| formula | space group | system | theory | remark | result | measured |
|---|---|---|---|---|---|---|
| perovskite RbMnF₃ | - | Cu_{Mn}, 1 in 8 | DFT (LDA) | - | cell length a 4.117 Å; mean dopant–neighbour distance over the 6 closest atoms 2.109 Å; ΔV/V (per-atom volumes) -1.519 % | - |
| orthorhombic tridymite (SiO₂) | C222₁ | (110) surface, 13.1 Å film | HSE06@PBE | - | IP 7.78 eV | SiO2 (amorphous): ionisation energy = 9.4 eV |
| Heusler Ni2MnSn | Fm-3m | - | DFT-PBEsol | - | density of states N(E) averaged over approximately E_F ± 0.2 eV 0.648 states/eV per atom; mean carrier speed at the Fermi energy 4.448 10⁵ m/s; electron spin polarization in an energy window around E_F -28.41 %; largest local spin magnetic moment μ_spin 3.477 Bohr magnetons | - |
| FePd | R-3m | - | DFT-PBE | - | cell length a 2.715 Å; cell parameter along the c axis 13.06 Å; density 9.696 g/cc; avg. NN distance r_NN 2.682 Å; minimum nearest-neighbour distance 2.682 Å | - |
| EuS | Fm-3m | - | DFT-PBE | - | magnetic moment per atom 3.50 μB per atom | saturation moment per atom = 3.45 μB (extrapolated to 0 K) |
| InGa₅P₆ | P1 | neutral V_{P} (site 3 of 6), 24-atom cell | DFT-PBE | - | average outward breathing displacement of the defect's nearest neighbours -0.116 Å; largest atomic shift in the host crystal 0.493 Å | - |
| TiGeO₄ | C2/c | Nb_{Ti}, 1 in 4 | vdW-DF-cx | - | calculated largest eigenvalue gap in the neighborhood of the Fermi level 2.656 eV; calculated HOMO-LUMO gap 0.000 eV | - |
| Zn₃SO₂ | Cmc2₁ | - | HSE06@PBE | - | calculated lowest direct bandgap 2.839 eV | - |
| wurtzite GaAs | P63mc | (11-20) surface, 6.0 Å film | DFT-PBEsol | - | IP 5.34 eV | GaAs (phase not stated): ionisation energy = 5.47 eV (photothreshold) |
| WNbTe₄ | - | neutral V_{Te} (next to 1 Nb and 2 W) in a sheet, 36-atom cell, from the pure elements | DFT-r2SCAN | - | formation energy E_f 2.33 eV | - |
| Sn₂S₂TeSe | - | free-standing 2D crystal | DFT-PBEsol | - | cell length a 3.753 Å; avg. NN distance r_NN 2.654 Å; out-of-plane distance between the outermost atoms 3.358 Å; average distance from Se to its 3 nearest neighbors 2.684 Å; average distance from Te to its 3 nearest neighbors 2.907 Å | - |
| spinel MgRh2O4 | Fd-3m | In substituting for Mg, 1 in 8 | DFT-PBE | doubtful | substitution energy E_sub 3.39 eV | - |
| CuAlAsI | I2₁2₁2₁ | - | DFT-PBE | - | K_0 37 GPa | - |
| ScV₄N₅ | P4/mmm | - | DFT-r2SCAN | - | density of states N(E) averaged over approximately E_F ± 0.4 eV 0.503 states/eV per atom | - |
| LuOF | R-3m | (0001) surface, 6.2 Å film | DFT (LDA) | - | IP 6.83 eV | - |
| InGaSe2 | Cm | sheet, 4 layers | HSE06@PBE | doubtful | IP 5.42 eV | - |
| NbSSe | P6₃mc | free-standing 2D crystal, 4 layers | DFT-r2SCAN | - | density of states N(E) averaged over approximately E_F ± 0.2 eV 0.882 states/eV per atom | - |
| SiSn | P3m1 | (11-20) surface, 6.4 Å film, hydrogen-capped | DFT-r2SCAN | - | calculated lowest direct bandgap 1.680 eV | - |
| Si₄Sn₃Ge | Pm | - | DFT-PBEsol | - | formation energy from the elements 0.12 eV atom⁻¹ | - |
| In₃PAsSb | Imm2 | (100) surface, 6.5 Å film | DFT-r2SCAN | - | IP 4.87 eV | - |
| In₂Ga₂AlAs₅ | R3m | Cd_{Ga} (site 2 of 2), 1 in 8 | DFT-PBE | - | cell length a 4.189 Å; cell parameter along the c axis 51.67 Å; mean dopant–neighbour distance over the 4 closest atoms 2.640 Å; ΔV/V (per-atom volumes) 0.715 % | - |
| Y₂Sc₂InN₅ | C2/m | neutral V_{N} (next to 2 Sc and 4 Y), 30-atom cell, from the pure elements | DFT-PBEsol | - | formation energy E_f 3.82 eV | - |
| In₂PAs | R3m | (11-20) surface, 10.7 Å film | DFT-HSE06 | - | IP 5.40 eV | - |
| orthorhombic GeSe | - | free-standing 2D crystal, 1 layer | PBE0@PBE | - | electron affinity 2.85 eV | GeSe (Pnma): electron affinity = 4.27 eV (ionisation energy less the band gap) |